Simulation summary

We ran HSEsol on TiOCl in Pmmn, no. 59 (remark: in its own antiferromagnetic order) and found that its total magnetic moment per atom is 0.00 Bohr magnetons per atom. We ran GGA-PBE on Os$_4$LaSb$_{12}$ in Im$\bar{3}$, no. 204 and found that its total magnetic moment per atom is 0.00 Bohr magnetons per atom. We ran LAK on NaBrO3 in P213 and found that its bulk modulus B is 39 GPa. As measured, NaBrO3 (P213) has a bulk modulus of 29.96 GPa (cubic, single crystal, 298 K, Hill average of single-crystal constants, adiabatic, ultrasonic pulse). We ran AM05 on scacchite (MnCl$_2$) in R$\bar{3}$m, no. 166 (remark: it relaxed far from the starting structure) and found that its volume per atom is 35.4 A^3/atom. We ran r²SCAN0 on InCdCsTe$_3$ in C2/c, no. 15 and found that its volume per atom is 40.8 A^3/atom. Experimentally, it has a volume of 39.58 Å³/atom (293 K, diffraction). We ran r²SCANh on rock-salt LiCl and found that its polycrystalline shear modulus G is 24.0 GPa, its polycrystalline elastic modulus E is 58.7 GPa, its isotropic Poisson ratio ν is 0.220, its stiffness matrix element C11 is 60.9 GPa, its stiffness matrix element C12 is 22.0 GPa and its stiffness matrix element C13 is 22.0 GPa. Experimentally, it has a shear modulus of 19.23 GPa (rock salt, 295 K, Hill average of single-crystal constants, ultrasonic pulse), a Young's modulus of 47.97 GPa (NaCl structure, polycrystal, 298 K, Voigt-Reuss-Hill average of single-crystal constants, from single-crystal elastic constants), a Poisson's ratio of 0.248 (NaCl structure, polycrystal, 298 K, Voigt-Reuss-Hill average of single-crystal constants, from single-crystal elastic constants), a C11 of 49.27 GPa (B1, single crystal, 298 K, adiabatic) and a C12 of 23.8 GPa. We ran rVV10 on hemimorphite (Zn$_4$Si$_2$O$_7$(OH)$_2$·H$_2$O) and found that its heat of formation is -1.80 eV/atom. When it is measured, the formation enthalpy is -3865 kJ/mol for Zn4Si2H4O10 (298.15 K, melt solution calorimetry). We ran HSE on Co$_2$Sr$_2$O$_5$ in Ima2, no. 46 and found that its polycrystalline shear modulus G is 51.7 GPa, its polycrystalline elastic modulus E is 133 GPa, its isotropic Poisson ratio ν is 0.287, its stiffness matrix element C11 is 152 GPa, its stiffness matrix element C12 is 82.1 GPa and its stiffness matrix element C13 is 67.2 GPa. We ran rVV10 on Ta$_5$Ge$_3$ in I4/mcm, no. 140 and found that its heat of formation is -0.27 eV/atom. We ran BLYP on double perovskite AgTlCs$_2$Br$_6$ and found that its volume per atom is 39.2 A^3/atom. We ran rev-vdW-DF2 on NiPS$_3$ in C2/m, no. 12 and found that its volume per atom is 18.2 A^3/atom. We ran r²SCAN+D4 on CuSr$_2$O$_2$Br$_2$ in I4/mmm, no. 139 and found that its lattice parameter a is 3.971 angstrom and its unit cell dimension c is 17.572 angstrom. As measured, CuSr2O2Br2 (I4/mmm) has a = 3.991, c = 17.136 Å (diffraction).